[PBE0@PBE] ZnSn₅O₆, sheet: calculated band gap = 4.2 eV
[LDA] Al₄C₂Ge (space group R3m, No. 160), at 8 GPa: lattice parameter along the a axis = 3.147 angstrom, c-axis length = 31.71 angstrom, theoretical density = 3.747 g cm⁻³, average nearest-neighbor distance = 2.061 angstrom, min. Ge–1NN distance = 2.454 angstrom, maximum distance from Ge to its first-shell neighbors = 2.454 angstrom
[rigid-ion Morse (force field)] TiO₂ (titanium dioxide) (space group C2/c, No. 15): mean atomic volume = 16 Å^3/atom [experimental value: TiO2 (P42/mnm): volume = 10.41 Å³/atom (diffraction)]
[GGA-PBEsol] CdHg2Zn2Te5 (space group Imm2), +1.5% uniaxial strain along [100]: lattice parameter along the a axis = 4.537 angstrom, lattice parameter b = 4.474 angstrom, c-axis length = 31.40 angstrom, theoretical density = 6.683 g cm⁻³, average nearest-neighbor distance = 2.729 angstrom, min. Zn–1NN distance = 2.655 angstrom
[GGA-PBEsol] Ag₂MgC₂O₆ (space group R3̄, No. 148), on the lattice of Na2MgC2O6: lowest optical-branch frequency at the BZ center (negative for an imaginary mode) = 71.10 cm⁻¹, mean clamped-ion dielectric constant = 3.788, static refractive index n(0) averaged over directions = 1.946
[PET-OMat-S (machine-learned potential)] TiAlN₂ (space group P3m1, No. 156) (remark: without LO-TO splitting): highest phonon wavenumber at q = 0 (without LO–TO splitting) = 728 cm⁻¹
[r2SCAN+rVV10] TiMoS₄ (space group P6̄m2, No. 187), -1.5% biaxial strain in the (0001) plane: calculated band gap = 0.0 eV
[GGA-PBEsol] GaN (gallium nitride) (remark: without LO-TO splitting): highest phonon wavenumber at q = 0 (without LO–TO splitting) = 679 cm⁻¹ [experimental value: highest zone-centre phonon = 692 cm⁻¹ (300 K, inelastic x-ray scattering)]
[GGA-PBE] Si₂CSn (space group Pmm2, No. 25), at 3 GPa: D(E) averaged from about 0.2 eV below to about 0.2 eV above EF = 0.252 states/eV per atom, ⟨vF⟩ = 8.462 10⁵ m/s
[LDA] B3N2As (space group C2/m): D(E) averaged from about 0.4 eV below to about 0.4 eV above EF = 0.104 states/eV per atom
[GGA-PBEsol] ordered Ga₀.₂₅Al₀.₇₅N (space group P4̄m2, No. 115), -2.4% biaxial strain in the (110) plane: calculated Eg^dir = 3.115 eV [experimental value: Ga0.25Al0.75N (alloy, wurtzite, P63mc): band gap = 5.25 eV (film, 300 K, deep-UV photoluminescence)]
[HSE06@PBE] LiBeAs (space group P4/nmm, No. 129), +2.25% biaxial strain in the (110) plane, other dimensions held: calculated Eg^dir = 1.931 eV